HoRh2Si2 (I4/mmm): theory against experiment

### Volume
| source | value | notes |
|---|---|---|
| DFT (r2SCAN) | 16.08 Å³/atom | calculated |
| expt. | 15.94 Å³/atom | diffraction |